We ran DFT (r2SCAN) on the (112̄) facet of monoclinic Ta₃Nb₂Ru in #12 and found that its vacuum work function is 4.55 eV.
When the (001) facet of orthorhombic Li₂TaO₃ in #71 is calculated with DFT (r2SCAN), the vacuum work function is 2.30 eV.
When cubic MgIrSb in #216 is calculated with DFT (r2SCAN), the shear elastic modulus is 40 GPa and the tensile modulus is 109 GPa.
We ran hybrid DFT (HSE06) on monoclinic Ag₅GeO₄ in #14 and found that its average volume per atom is 14.9 Å³/atom. Experimentally, Ag5GeO4 (P21/c) has a volume of 14.56 Å³/atom (diffraction).